{"compound": "In₂AgKSe₄", "space_group": "I4̄", "method": "PBE", "ΔEf [eV per atom]": -0.61}
{"compound": "Rb3AuGe4", "space_group": "Pmmn", "method": "PBEsol", "ΔEf [eV per atom]": -0.26}
{"compound": "LaZn5", "space_group": "P6/mmm", "experimental value": "formation enthalpy -188.4 kJ/mol (powder, 298 K, solution calorimetry in liquid tin)", "method": "PBE", "remark": "doubtful: it includes the strain energy of another functional's geometry", "ΔEf [eV per atom]": -0.29}
{"compound": "Ni₂FeMn", "space_group": "I4̄m2", "method": "PBE", "ΔEf [eV per atom]": 0.01}
{"compound": "wurtzite InAs", "space_group": "P6₃mc", "experimental value": "InAs (F-43m): formation enthalpy -57.8 kJ/mol", "method": "PBE", "remark": "doubtful: it includes the strain energy of another functional's geometry", "ΔEf [eV per atom]": -0.21}
{"compound": "ordered Sn₀.₂₅Si₀.₂₅Ge₀.₅", "space_group": "Pmn2₁", "method": "MACE-MPA-0 (machine-learned potential)", "ΔEf [eV per atom]": 0.06}
{"compound": "rhombohedral BiAlO3", "space_group": "R3c", "method": "r2SCAN", "remark": "doubtful: it includes the strain energy of another functional's geometry", "ΔEf [eV per atom]": -2.26}
{"compound": "SnTiSrBaO₆", "space_group": "Pmm2", "method": "r2SCAN", "remark": "doubtful: it includes the strain energy of another functional's geometry", "ΔEf [eV per atom]": -2.95}